{"compound": "Pd4AuSn", "space_group": "C2/m, monoclinic", "system": "+0.75% [001] uniaxial strain", "method": "r2SCAN", "computed band-gap energy [eV]": 0.00}
{"compound": "HfTaSi2O7", "space_group": "C2", "method": "r2SCAN", "lowest optical phonon frequency at Γ (imaginary shown as negative) [cm-1]": 130.1}
{"compound": "VNbP2", "space_group": "Pmc21", "method": "PET-MAD-S 1.6 (machine-learned potential)", "average volume per atom [Å3/atom]": 14.8}
{"compound": "Nb5V3Au4", "space_group": "P1", "method": "HISS", "remark": "doubtful: the cell and its end members may not have kept one structure", "ΔH_mix relative to V2Au (C2/m) and Nb2Au (C2/m) [meV per atom]": -3.495}
{"compound": "Cs2SrPbBi2", "space_group": "P-4m2, tetragonal", "method": "PBEsol", "elastic stiffness constant C33 [GPa]": 21.83, "elastic stiffness constant C44 [GPa]": 3.90, "VRH Poisson's ratio": 0.357, "polycrystalline longitudinal elastic wave velocity v_l [km s⁻¹]": 1.949, "polycrystalline transverse sound velocity [km s⁻¹]": 0.919, "Debye temperature (elastic) [K]": 86.21}
{"compound": "BeZnGe2P2As2", "space_group": "P1", "method": "PBEsol", "average volume per atom [Å3/atom]": 19.6}
{"compound": "ScPdCuSn", "space_group": "F-43m, cubic", "method": "LDA", "bulk modulus B [GPa]": 142}
{"compound": "Tl3In2Cl2Br3", "space_group": "Cm, monoclinic", "method": "optB88-vdW", "enthalpy of formation [eV/atom]": -1.12}
{"compound": "Li2AgPO4", "space_group": "I-42m, tetragonal", "method": "PET-MAD-S 1.6 (machine-learned potential)", "elastic stiffness constant C44 [GPa]": 42.94, "VRH Poisson's ratio": 0.307, "polycrystalline longitudinal elastic wave velocity v_l [km s⁻¹]": 5.334, "polycrystalline transverse sound velocity [km s⁻¹]": 2.816, "Debye temperature (elastic) [K]": 423.5}
{"compound": "AlNbO4 (aluminum niobate)", "space_group": "I41md, tetragonal", "method": "AM05", "conduction-band effective mass [m₀]": 1.74}
{"compound": "Cs2OsO2F4", "space_group": "C2/m", "system": "+2.4% uniaxial strain along [001]", "method": "AM05", "computed band-gap energy [eV]": 1.24}
{"compound": "GeSbSe3", "space_group": "R-3, rhombohedral", "system": "same cell size and shape as SiSbSe3", "method": "SevenNet-0+D3(BJ) (machine-learned potential)", "remark": "without LO-TO splitting", "highest optical phonon frequency at Γ [cm-1]": 261}
{"compound": "HfSi3C4", "space_group": "P-4m2, tetragonal", "system": "same cell size and shape as TiSi3C4", "method": "PBEsol", "lowest optical phonon frequency at Γ (imaginary shown as negative) [cm-1]": 109.3}
{"compound": "CoRh7", "space_group": "Fm-3m, cubic", "method": "HISS", "remark": "not the ground state; without LO-TO splitting", "highest optical phonon frequency at Γ [cm-1]": 256}
{"compound": "monoclinic zinc tungstate", "system": "-1.2% [001] uniaxial strain", "method": "r2SCAN", "E(ε) − E(0) [meV per atom]": 1.054, "uniaxial normal stress (compression negative) [GPa]": -2.562}
{"compound": "RbLuS2", "space_group": "P63/mmc, hexagonal", "system": "same cell size and shape as RbScS2", "method": "DD-RSH-CAM+SOC", "computed direct band gap [eV]": 4.592}
{"compound": "wurtzite gallium nitride", "space_group": "P63mc, hexagonal", "system": "+1.2% [1-100] uniaxial strain", "method": "N12-SX", "computed band-gap energy [eV]": 3.38, "observed": "unstrained GaN (wurtzite, P63mc): band gap = 3.4 eV (optical)"}
{"compound": "Hf2ZrS2Te3Se", "space_group": "Cm, monoclinic", "method": "r2SCAN+D3(BJ)", "mass density [g/cm³]": 6.578, "mean nearest-neighbour (NN) spacing [angstrom]": 2.679, "lattice parameter a [angstrom]": 14.86, "b [angstrom]": 3.807, "c-axis length [angstrom]": 9.076, "conventional unit-cell parameter β [degrees]": 106.6}
{"compound": "Ga2AlAsSb2", "space_group": "I-4m2, tetragonal", "method": "HSE06", "average volume per atom [Å3/atom]": 21.6}
{"compound": "ordered In0.2Ga0.2Al0.6P", "space_group": "Imm2, orthorhombic", "system": "(001)-plane biaxial strain: +1%", "method": "PBEsol", "average volume per atom [Å3/atom]": 21.5}
{"compound": "BaPdO3", "space_group": "P6322, hexagonal", "method": "SG4", "bulk modulus B [GPa]": 90}
{"compound": "SrMnCoP2", "space_group": "I-4m2", "method": "PBEsol", "remark": "without LO-TO splitting", "highest optical phonon frequency at Γ [cm-1]": 434}
{"compound": "Nb6Pt3CuNi2", "space_group": "C2/m, monoclinic", "system": "5 GPa", "method": "PBEsol", "computed band-gap energy [eV]": 0.00}
{"compound": "ordered Sb2Se2Te0.5S0.5", "space_group": "P2/m, monoclinic", "method": "rVV10", "bulk modulus B [GPa]": 38}
{"compound": "RhSn2", "space_group": "Fm-3m", "method": "PBEsol", "electron-phonon resistivity at 300 K [μΩ·cm]": 13.5}
{"compound": "MgSc2Pd3", "space_group": "P4/mmm, tetragonal", "system": "+1.2% [110] uniaxial strain", "method": "HSE06", "computed band-gap energy [eV]": 0.00}
{"compound": "Pd2CuSn", "space_group": "I4/mmm, tetragonal", "method": "LDA", "electronic DOS in a window of about ±0.2 eV centered on the Fermi energy [states/eV per atom]": 0.454, "⟨v_F⟩ [10⁵ m/s]": 6.815}
{"compound": "Cs2PdH4", "space_group": "P42/mnm, tetragonal", "system": "+3.6% [001] uniaxial strain", "method": "r2SCAN+D3(BJ)-ATM", "E(ε) − E(0) [meV per atom]": 1.181, "uniaxial normal stress (compression negative) [GPa]": 0.449}
{"compound": "YAuInGa4", "space_group": "P4/mmm, tetragonal", "method": "MS2", "remark": "doubtful: it includes the strain energy of another functional's geometry", "enthalpy of formation [eV/atom]": -0.38}
{"compound": "Al2CS", "space_group": "P-4m2, tetragonal", "method": "PBEsol", "bulk modulus B [GPa]": 118}
{"compound": "YSc2N", "space_group": "R-3m, rhombohedral", "method": "rev-vdW-DF2", "electronic DOS in a window of about ±0.2 eV centered on the Fermi energy [states/eV per atom]": 1.079, "⟨v_F⟩ [10⁵ m/s]": 1.958}
{"compound": "LaHBrI", "space_group": "R3m, rhombohedral", "method": "vdW-DF-cx", "average volume per atom [Å3/atom]": 26.7}